Simulation summary

intermetallic PdNi2 (space group P-3m1) / PET-OMat-S (machine-learned potential) / enthalpy of formation: 0.06 eV per atom
tantalum platinum telluride TaPtTe4 (space group P2/m) / PW91 (remark: doubtful: it includes the strain energy of another functional's geometry) / enthalpy of formation: -0.23 eV per atom
calcium zirconium oxide CaZrO3 (space group P4mm) / r²SCAN / enthalpy of formation: -3.51 eV per atom [expt.: CaZrO3 (Pnma): formation enthalpy = -1765.2 kJ/mol, or -3.6591 eV/atom (298 K)]
HfTi3Si2Ge2 (space group Pm) / RPBE (remark: doubtful: it includes the strain energy of another functional's geometry) / enthalpy of formation: -0.64 eV per atom
Cr6PGe5 (space group R32) / GGA-PBE (remark: doubtful: it includes the strain energy of another functional's geometry) / enthalpy of formation: 0.02 eV per atom
strontium lead titanium oxide SrPbTi2O6 (space group Amm2) / r²SCAN / enthalpy of formation: -3.00 eV per atom
barium strontium indium oxide BaSrIn2O5 (space group Cc) / PBE+rVV10L (remark: doubtful: it includes the strain energy of another functional's geometry) / enthalpy of formation: -2.15 eV per atom
magnesium copper zinc oxide MgCu2Zn2O5 (space group R3m) / MACE-MPA-0 (machine-learned potential) / enthalpy of formation: -1.38 eV per atom
Ge3Si2C3 (space group P3m1) / PET-OMat-S (machine-learned potential) / enthalpy of formation: 0.41 eV per atom
lead zinc sulfide PbZnS2 (space group R-3m) / PET-OMAD-S (machine-learned potential) / enthalpy of formation: -0.52 eV per atom
In2GeHfO7 (space group Cm) / GGA-PBEsol / enthalpy of formation: -2.17 eV per atom
tin lanthanum tantalum oxide Sn2LaTaO6 (space group R-3) / GGA-PBE / enthalpy of formation: -2.31 eV per atom
InGa4As2Sb3 (space group I-4m2) / GGA-PBEsol / enthalpy of formation: -0.13 eV per atom
magnesium tin oxide MgSn5O6 (space group Cm) / PBE+D3 (remark: doubtful: it includes the strain energy of another functional's geometry) / enthalpy of formation: -1.47 eV per atom
lithium cobalt tantalum oxide Li2Co3TaO8 (space group R-3m) / WC (remark: doubtful: it includes the strain energy of another functional's geometry) / enthalpy of formation: -1.76 eV per atom
PtCoB2 (space group I-4m2) / AM05 (remark: doubtful: it includes the strain energy of another functional's geometry) / enthalpy of formation: -0.14 eV per atom
palladium cobalt boride Pd3CoB4 (space group Pm) / GGA-PBE (remark: doubtful: it includes the strain energy of another functional's geometry) / enthalpy of formation: -0.05 eV per atom
GeBi2Sb2Te7 (space group P3m1) / rev-vdW-DF2 / enthalpy of formation: -0.16 eV per atom
intermetallic Ni3CoAl6 (space group P3m1) / GGA-PBEsol / enthalpy of formation: -0.57 eV per atom
titanium manganese indium antimonide Ti3Mn3InSb (space group Amm2) / DFT-LDA (remark: doubtful: it includes the strain energy of another functional's geometry) / enthalpy of formation: 0.00 eV per atom
tantalum nickel silicide TaNiSi4 (space group R-3m) / MACE-MPA-0 (machine-learned potential) / enthalpy of formation: -0.22 eV per atom
intermetallic AuAgAl4 (space group Cccm) / PET-OMat-S (machine-learned potential) / enthalpy of formation: -0.09 eV per atom
Cd2SSe (space group Amm2) / r2SCAN+rVV10 (remark: doubtful: it includes the strain energy of another functional's geometry) / enthalpy of formation: -0.58 eV per atom
Sr2HfGeO6 (space group Fm-3m) / GGA-PBEsol / enthalpy of formation: -2.97 eV per atom
barium titanium vanadium sulfide Ba2TiVS6 (space group P-3m1) / GGA-PBEsol / enthalpy of formation: -1.60 eV per atom
tantalum niobium oxide TaNbO5 (space group Cmcm) / vdW-DF-cx (remark: doubtful: it includes the strain energy of another functional's geometry) / enthalpy of formation: -2.71 eV per atom
Hg4SnSe4Te (space group R3m) / vdW-DF-C09 / enthalpy of formation: -0.29 eV per atom
LiLa2ZnTl2 (space group P-6m2) / WC (remark: doubtful: it includes the strain energy of another functional's geometry) / enthalpy of formation: -0.30 eV per atom
intermetallic LuZrTaV (space group Pmm2) / SCAN (remark: doubtful: it includes the strain energy of another functional's geometry) / enthalpy of formation: 0.37 eV per atom
magnesium niobium oxide MgNb2O6 (space group Cmmm) / GGA-PBE (remark: doubtful: it includes the strain energy of another functional's geometry) / enthalpy of formation: -2.61 eV per atom [expt.: MgNb2O6 (Pbcn): formation enthalpy = -2.966 eV/atom (powder, DSC heat of reaction of MgO with Nb2O5)]
tin carbide Sn3C (space group R3m) / optB86b-vdW (remark: doubtful: it includes the strain energy of another functional's geometry) / enthalpy of formation: 0.49 eV per atom
mercury fluoride HgF2 (space group P4_2/mnm) / PBE+D4 / enthalpy of formation: -1.38 eV per atom [expt.: HgF2 (Fm-3m): formation enthalpy = -405 kJ/mol, or -1.4 eV/atom (298 K)]